Computed values

Al3Ni2 (10-11) in R-3m, 4.7 Å film | EAM (force field) | γ_surf: 1.65 J m-2
SiO2 in Pna21, (100) surface, 12.7 Å film | HSE06 | ionization energy: 8.02 eV [experiment: SiO2 (amorphous): ionisation energy = 9.4 eV]
ordered Si0.5Ge0.5 in Fm-3m | GFN1-xTB (tight binding) | volume per atom: 18.4 Å³ per atom
SnSi in R3m | GFN1-xTB (tight binding) | volume per atom: 26.9 Å³ per atom
MoSSe in P-6m2, neutral Mo-site vacancy (next to 6 Se), under +0.8% of biaxial strain in the (0001) plane, 24-atom cell | LDA | calculated E_gap (HOMO-LUMO): 0.000 eV
MnPtSb (110) in F-43m, 8.8 Å film | BLYP | magnetic moment: 1.34 Bohr magnetons per atom
ordered Mg0.4Zn0.6O in R3m | MACE-MPA-0 (machine-learned potential) | bulk modulus K: 124 GPa
ordered AlSe0.75S0.25 in P3m1, under +3% of biaxial strain in the (0001) plane | B3LYP | calculated largest gap near E_F: 2.377 eV | calculated E_gap (HOMO-LUMO): 2.377 eV
AuCu5, (001) film, about 13 Å thick ({111} on the underlying cubic axes), with Zn for the outermost Cu | LDA (remark: doubtful) | average DOS within approximately ±0.2 eV of the Fermi level: 0.358 states/eV per atom
wurtzite indium nitride (11-20) in P63mc, 5.4 Å film | r2SCAN | ionization energy: 5.31 eV
Hf3O8Si in P-43m | r2SCAN | volume per atom: 10.3 Å³ per atom
roquesite (copper indium sulfide), Cu-site Ni, 1 in 8 | PBE | ΔE_sub: 0.57 eV
AgIn2KSe2 in P-3m1 | SevenNet-0 (machine-learned potential) | stiffness matrix element C44: 11.84 GPa
SeTeW in P-3m1, atomically thin sheet, 4 layers | HSE06@PBE | CBM depth below vacuum: 3.20 eV
ε-iron (0001), 7.7 Å film | LDA (remark: doubtful) | work function φ: 5.12 eV [experiment: Fe (α): work function = 4.5 eV (polycrystal, from Richardson plot, thermionic emission)]
YCo2Ni2B in C222 | PBE (remark: doubtful: it includes the strain energy of another functional's geometry) | formation energy: -0.35 eV atom⁻¹
Fe3C (iron carbide), film with its surfaces parallel to the (100) planes, about 8 Å thick, with Ru for the outermost Fe | PBE | avg. NN distance r_NN: 1.962 angstrom | separation of the outermost nuclei along the surface normal: 6.890 angstrom | distance from a substituted site to the nearest host atom in the film: 1.995 angstrom
ZrSnTe4 in P-3m1, Al substituting for Sn, 1 in 4 | r2SCAN | average DOS within approximately ±0.4 eV of the Fermi level: 0.336 states/eV per atom
MgSnO2 in Pm, Al substituting for Mg (site 2 of 3), 1 in 6 | r2SCAN+rVV10 (remark: doubtful: it includes the strain energy of another functional's geometry) | ΔE_sub: 0.73 eV
Ca2SeTe in R-3m, (11-20) surface, 6.5 Å film | HSE06 | CBM depth below vacuum: 2.70 eV
ordered Hf0.5Ti0.5SnS4 in C2/m, neutral Hf-on-Sn antisite defect, 24-atom cell, from the pure elements | PW91 (remark: doubtful: it includes the strain energy of another functional's geometry) | formation energy E_f: -3.79 eV
LaAlO3 (lanthanum aluminate) in I4/mcm, (100) slab, 10.8 Å film | HSE06@PBE | calculated minimum direct energy gap: 5.518 eV [experiment: bulk LaAlO3 (R-3c): band gap = 5.6 eV (single crystal, optical measurement)]
Fe3Ni2 in R-3m | EAM (force field) | minimum optical phonon frequency ω_min at the Γ point (imaginary modes negative): 208.1 cm-1
ordered Sn0.125Si0.375Ge0.5 in P3m1, neutral Si-site vacancy (site 3 of 3), 32-atom cell, from the pure elements | LDA | formation energy E_f: 2.42 eV
Ge2SiC in Pmn21, (100) surface, 4.6 Å film | PBEsol | avg. NN distance r_NN: 2.025 angstrom | slab thickness d between the centres of the outermost atoms: 3.216 angstrom | shortest interatomic distance: 1.806 angstrom
ordered InSe0.5S0.5 in P63mc, atomically thin sheet, 2 layers | PBE+D3 (remark: doubtful) | ionization energy: 6.05 eV
ordered Sb2Se1.5Te1.5 in P-1 | HSE06@PBE (remark: doubtful: the step to a band edge, which was taken from another method's bands, may not hold here) | calculated bandgap energy: 0.00 eV [experiment: Sb2Se1.5Te1.5 (alloy): optical gap = 0.09 eV (optical properties)]
NbO3Ta in Cm | PBEsol | average nearest-neighbor distance around Nb (CN = 6): 2.148 angstrom
CdHgZnTe3 in P3m1, neutral Hg vacancy, 24-atom cell, from the pure elements | PBEsol | formation energy E_f: 1.47 eV
ordered CoTa0.5Nb2.5S6 in P321 | PBEsol | average DOS within approximately ±0.4 eV of the Fermi level: 0.497 states/eV per atom | E_mix (ref. CoTa3S6 and CoNb3S6, both P6322): 0.524 meV per atom
ordered InTe0.25Se0.25S0.5 in Pm, atomically thin sheet, 1 layer | r2SCAN+D3(BJ) | conduction-band effective mass: 0.23 m0
chalcopyrite N2NaP (110), 7.0 Å film | PBEsol | γ_surf: 1.52 J m-2